DFT results

## InAsO3 [R3m]
MACE-MPA-0 (machine-learned potential) results
volume: 16 Å³/atom

## SrIn2O4 [Pnma], +0.8% biaxial strain in the (001) plane
PET-MAD-S 1.6+D3(BJ) (machine-learned potential) results
volume: 13 Å³/atom
measured: unstrained SrIn2O4 (Pnma): volume = 13.10 Å³/atom (diffraction)

## Pd$_{3}$FeAg$_{2}$ [P4/mmm, tetragonal]
r2SCAN results
volume: 15 Å³/atom

## CaTiPt$_{2}$Al [I-4m2, tetragonal]
OFR2 results
volume: 19 Å³/atom

## Ag$_{2}$CdGeTe$_{3}$Se [Cm, monoclinic]
r2SCAN results
volume: 31 Å³/atom

## Li [Im-3m, cubic]
HSE06 results
volume: 21 Å³/atom
measured: volume = 21.61 Å³/atom (293 K, diffraction)

## TiIrZn$_{2}$ [F-43m, cubic]
LAK results
volume: 15 Å³/atom

## Ta$_{3}$NbW$_{2}$Ag$_{2}$ [Pmm2, orthorhombic]
r2SCAN results
volume: 17 Å³/atom